compound & space group & case & expt. & functional & remark & cell volume per atom [Å³/atom] \\
\hline
TiSiGe & C2/m & -1.2% biaxial strain in the (001) plane & - & DFT-PBEsol & - & 15 \\
In$_3$AlAs$_4$ & P1 & Cm order with 42% unlike pairs & - & DFT-r2SCAN & - & 27 \\
TaCo4Al & P-3m1 & spins alternating (11-20) planes & - & DFT-PBE & - & 12 \\
A15 V3Si & Pm-3n & +0.5% biaxial strain in the (111) plane & unstrained V3Si (Pm-3n): volume 13.03 Å³/atom (diffraction) & DFT-r2SCAN & - & 13 \\
V2CGe & P63/mmc & - & - & MACE-MPA-0 (machine-learned potential) & - & 12 \\
HfSnO$_4$ & F$\bar{4}$3m & - & - & DFT-PBE & - & 30 \\
corderoite (Hg3S2Cl2) & I213 & at 4 GPa & Hg3S2Cl2 (I213) at ambient pressure: volume 25.60 Å³/atom (diffraction) & DFT-PBE & - & 24 \\
HfZr$_2$TiO$_8$ & C222 & C222 order with 50% unlike pairs & - & DFT-r2SCAN & - & 14 \\
Al$_3$NPSb & P3m1 & - & - & MACE-MPA-0 (machine-learned potential) & - & 19 \\
InGa6AlN8 & Cm & -3% uniaxial strain along [100] & - & PET-OMAD-S (machine-learned potential) & - & 12 \\
B2 MnPt & - & - & MnPt (P4/mmm): volume 14.66 Å³/atom (diffraction) & optB86b-vdW & not the ground state & 15 \\
HgMn$_3$S$_4$ & P$\bar{3}$m1 & at 1.5 GPa & - & SevenNet-l3i5 (machine-learned potential) & - & 20 \\
WMoO$_6$ & P4mm & +1.5% biaxial strain in the (001) plane & - & DFT-PBE & - & 15 \\
GaS & P6$_3$/mmc & started as wurtzite & - & PBE+D4 & - & 21 \\
PbP & P4/mmm & - & - & optB88-vdW & - & 26 \\
CsRbZrF$_6$ & P3m1 & - & - & PET-MAD-S 1.6 (machine-learned potential) & - & 18 \\
filled skutterudite LaFe$_4$P$_{12}$ & - & +0.75% biaxial strain in the (001) plane & unstrained LaFe4P12 (Im-3): volume 14.13 Å³/atom (diffraction) & r2SCAN+rVV10 & - & 14 \\
La$_2$TiAl$_3$O$_9$ & Cmmm & at 3 GPa & - & DFT-PBEsol & - & 10 \\
Rb2LiBiCl6 & P4/mmm & - & - & PBEsol+D3(BJ) & - & 29 \\
ZnGeO$_3$ & C2/m & - & - & DFT-PBEsol & - & 10 \\
YScInN3 & P-3m1 & P-3m1 order with 33% unlike pairs & - & DFT-PBEsol & - & 13 \\
Al4PAs3 & Pc & - & - & MACE-MPA-0 (machine-learned potential) & - & 23 \\
Sr$_2$AlVO$_6$ & P4/mmm & - & - & DFT-PBEsol & - & 11 \\
SiS$_2$ & P6$_3$/mmc & - & SiS2 (I-42d): volume 21.34 Å³/atom (diffraction) & PBE+D3(BJ) & - & 17 \\
SnSi$_3$Ge$_4$ & Cc & - & - & DFT-r2SCAN & - & 23 \\
LiMg$_{14}$Zr & Amm2 & - & - & PET-OMat-S (machine-learned potential) & - & 22 \\
W$_3$Mo$_5$N$_8$ & Cm & +3% biaxial strain in the (001) plane & - & DFT-PBE & - & 11 \\
wurtzite ZnTe & P6$_3$mc & - & volume 27.59 Å³/atom (diffraction) & Stillinger-Weber (force field) & - & 28 \\
LuPdIn & P-62m & -1% biaxial strain in the (0001) plane & - & DFT-r2SCAN & - & 21 \\
Ta$_2$Nb$_2$CN$_3$ & P3m1 & +0.5% biaxial strain in the (0001) plane & - & DFT-PBE & - & 11 \\
GaAl$_3$O$_6$ & Cm & -1% biaxial strain in the (100) plane & - & DFT-PBE & - & 10 \\
Hf4WC5 & R-3m & - & - & DFT-PBEsol & - & 12 \\